{"formula": "Ba3NiSb2O9", "sg": "P63mc", "xc": "PBE+D3", "calculated least direct gap [eV]": 0.30}
{"formula": "c-zirconium(IV) nitride", "sg": "I-43d", "case": "on the r2SCAN structure", "xc": "LC-ωPBE", "calculated least direct gap [eV]": 6.31, "lab value": "band gap = 1.6 eV (cubic (c-Zr3N4))"}
{"formula": "β-cadmium tellurite", "xc": "r2SCAN+rVV10", "calculated least direct gap [eV]": 3.13}
{"formula": "Na2Ti2As2O", "sg": "I4/mmm", "xc": "r2SCAN+rVV10", "calculated least direct gap [eV]": 0.31}
{"formula": "Ba2HgS5", "sg": "Pnma", "case": "on the r2SCAN+rVV10 structure", "xc": "HSE06 hybrid DFT", "calculated least direct gap [eV]": 2.67}
{"formula": "rhombohedral CsGeBr3", "sg": "R3m", "xc": "rev-vdW-DF2", "calculated least direct gap [eV]": 0.89}
{"formula": "cristobalite-like boron phosphate", "xc": "HSE06+D3", "calculated least direct gap [eV]": 9.89}
{"formula": "defect chalcopyrite mercury indium selenide", "case": "on the r2SCAN+rVV10 structure", "xc": "G₀W₀@PBE", "calculated least direct gap [eV]": 1.41, "lab value": "band gap = 1.45 eV"}
{"formula": "B1 yttrium mononitride", "case": "on the r2SCAN structure", "xc": "CAM-B3LYP", "calculated least direct gap [eV]": 4.41, "lab value": "smallest direct gap = 1.45 eV (powder, optical absorption edge)"}
{"formula": "CsYHgSe3", "sg": "Cmcm", "case": "on the r2SCAN+rVV10 structure", "xc": "QSGW", "calculated least direct gap [eV]": 3.27, "lab value": "band gap = 2.54 eV (orthorhombic, single crystal, (001) face, measured on (001) crystal face)"}
{"formula": "cesium germanium triiodide", "sg": "R3m", "xc": "PBE+D3", "calculated least direct gap [eV]": 0.71, "lab value": "band gap = 1.6 eV"}
{"formula": "Yb2Ti2O7", "sg": "Fd-3m", "xc": "r2SCANh", "calculated least direct gap [eV]": 2.72}
{"formula": "kieserite-type FeSO4·H2O", "xc": "vdW-DF3-opt2", "calculated least direct gap [eV]": 0.35}
{"formula": "manganese metasilicate clinopyroxene", "xc": "HSEsol", "calculated least direct gap [eV]": 4.06}
{"formula": "LiBa4Ta3O12", "sg": "P63mc", "xc": "HSEsol", "calculated least direct gap [eV]": 4.68}
{"formula": "PbCuAsS3", "sg": "Pmn21", "xc": "DFT (PBE)", "calculated least direct gap [eV]": 0.82, "lab value": "band gap = 1.33 eV (295 K)"}